Computed values

We ran r2SCAN+rVV10 on hexagonal LaIn2Bi2 (P63/mmc) and found that its V/N is 36.4 Å³ per atom.
When Si2Se (Cmcm) is calculated with r2SCAN, the V/N is 23.6 Å³ per atom.
When orthorhombic Ti3GaC (Cmcm) is calculated with r2SCAN, the V/N is 14.1 Å³ per atom.
We ran r2SCAN on chalcopyrite copper gallium ditelluride and found that its V/N is 27.3 Å³ per atom.
We ran r2SCAN+rVV10 on rhombohedral MgGa2Te2S2 (R-3m) and found that its V/N is 25.9 Å³ per atom.
When tetragonal ThFeSi3 (I4mm) is calculated with r2SCAN, the V/N is 16.5 Å³ per atom.
We ran r2SCAN on orthorhombic Rb2Au5In3 (Ibam) and found that its V/N is 26.2 Å³ per atom.
We ran r2SCAN on orthorhombic HfNb2C2 (Immm) and found that its V/N is 13.9 Å³ per atom.
We ran r2SCAN+rVV10 on rhombohedral Ga3Se (R-3m) and found that its V/N is 19.6 Å³ per atom.
When Ru2CrGe (Fm-3m) is calculated with r2SCAN, the V/N is 13.3 Å³ per atom.
We ran r2SCAN on 6H-Ba4Ta2O9 (P63/m) and found that its V/N is 17.7 Å³ per atom. As measured, it has a volume of 17.83 Å³/atom (diffraction).
When TiNiSi-type MnCoSi is calculated with r2SCAN, the V/N is 12.0 Å³ per atom. When it is measured, the volume is 12.34 Å³/atom (diffraction).
We ran optB86b-vdW on rhombohedral Sn2Te3 (R-3m) and found that its V/N is 31.5 Å³ per atom.
We ran r2SCAN on orthorhombic ZrBe3 (Pmmn) and found that its V/N is 12.1 Å³ per atom.
When orthorhombic HfTaRe (Imma) is calculated with r2SCAN, the V/N is 18.4 Å³ per atom.
When monoclinic SrBiO3 (P21/c) is calculated with r2SCAN, the V/N is 15.5 Å³ per atom. In the lab, it shows a volume of 15.38 Å³/atom (diffraction).
We ran r2SCAN on tetragonal ordered Sc3.5In1.5N (I4/mmm) and found that its V/N is 19.4 Å³ per atom.
We ran r2SCAN on Ti4Mn3Pt (Pmmm) and found that its V/N is 13.8 Å³ per atom.
We ran r2SCAN on Ni3Sn-type Ti3In and found that its V/N is 18.0 Å³ per atom.
When rhombohedral Bi2GeS4 (R-3m) is calculated with rev-vdW-DF2, the V/N is 24.4 Å³ per atom.
When rhombohedral Li4Fe3AlO8 (R-3m) is calculated with r2SCAN+U, the V/N is 8.9 Å³ per atom.
We ran r2SCAN on hexagonal Y2FeRh3 (P63/mmc) and found that its V/N is 17.5 Å³ per atom.
When YTcI (R-3m) is calculated with r2SCAN, the V/N is 29.9 Å³ per atom.
We ran r2SCAN on tetragonal InAsS4 (I-4) and found that its V/N is 26.5 Å³ per atom.
When tetragonal MgCr2B2 (I4/mmm) is calculated with r2SCAN, the V/N is 11.3 Å³ per atom.
We ran r2SCAN on orthorhombic Mn2FeAl (Imm2) and found that its V/N is 12.9 Å³ per atom.
When vuagnatite (CaAlSiO4(OH)) is calculated with r2SCAN, the V/N is 9.5 Å³ per atom. In experiments on it, the volume is 9.51 Å³/atom (diffraction).
We ran r2SCAN on cubic VMnCoGa (P-43m) and found that its V/N is 12.3 Å³ per atom.
We ran HSE06 on Ba4OF6 (P63mc) and found that its V/N is 20.5 Å³ per atom.
When wurtzite manganous oxide is calculated with r2SCAN, the V/N is 12.8 Å³ per atom. Experimentally, it has a volume of 13.26 Å³/atom (diffraction).
When trigonal Nb5S8 (P312) is calculated with r2SCAN+rVV10, the V/N is 18.5 Å³ per atom.
We ran r2SCAN+rVV10 on MnPSe3 (R-3) and found that its V/N is 23.4 Å³ per atom.